Computed values

HfNb2P (Cmcm), +1.5% biaxial strain in the (001) plane by DFT-PBEsol → N(E) within ~0.2 eV of E_F 0.436 states/eV per atom, strain-induced change in total energy 6.781 meV atom⁻¹, average in-plane stress (tensile positive) 4.505 GPa
W3Ag2Ni (P4/mmm), on the lattice of W3Ir2Ni by MS-B86bl → N(E) within ~0.2 eV of E_F 0.946 states/eV per atom
FeGaSi (C2/m) by DFT-PBEsol → N(E) within ~0.2 eV of E_F 0.640 states/eV per atom, spin polarization near the Fermi level -16.71 %, largest local spin magnetic moment μ_spin 0.369 Bohr magnetons
LaYAg₃Zn (Cm), (100)-plane biaxial strain: +1% by DFT-PBEsol → N(E) within ~0.2 eV of E_F 0.699 states/eV per atom, strain-induced change in total energy 0.947 meV atom⁻¹, average in-plane stress (tensile positive) 0.782 GPa
MnFeCo₂Ni₄ (Pmm2) by DFT-r2SCAN → N(E) within ~0.2 eV of E_F 0.589 states/eV per atom, spin polarization near the Fermi level -50.69 %, largest local spin magnetic moment μ_spin 3.616 Bohr magnetons
Li₂Al (Cmcm), in the unit cell of Ti₂Al by DFT-r2SCAN (remark: doubtful: a control may not isolate what it is meant to, or may not be quite as described) → N(E) within ~0.2 eV of E_F 0.338 states/eV per atom
Sn₃S₅Te (P3m1) by rev-vdW-DF2 → N(E) within ~0.2 eV of E_F 0.250 states/eV per atom
TiCo₄Al₃ (P4/mmm) by DFT-r2SCAN → N(E) within ~0.2 eV of E_F 0.594 states/eV per atom
Ge₃PbC₄ (Pm) by DFT-HSE06 → N(E) within ~0.2 eV of E_F 0.163 states/eV per atom
ordered Sn₀.₅Ge₀.₅ (C2/m), +1.6% (001) biaxial strain, out-of-plane dimension fixed by EV93 → N(E) within ~0.2 eV of E_F 0.016 states/eV per atom
UAsTe (P4/nmm) by DFT-HSE06 → N(E) within ~0.2 eV of E_F 0.326 states/eV per atom, spin polarization near the Fermi level 35.60 %, largest local spin magnetic moment μ_spin 2.019 Bohr magnetons [measured: UAsTe (I4/mmm): ordered moment = 1.59 μB (for U, at liquid helium temperature, by neutron diffraction)]
SrAg3Al2 (P6/mmm), +3% uniaxial strain along [0001] by DFT-HSE06 → N(E) within ~0.2 eV of E_F 0.355 states/eV per atom, uniaxial stress (+ tensile, − compressive) 3.541 GPa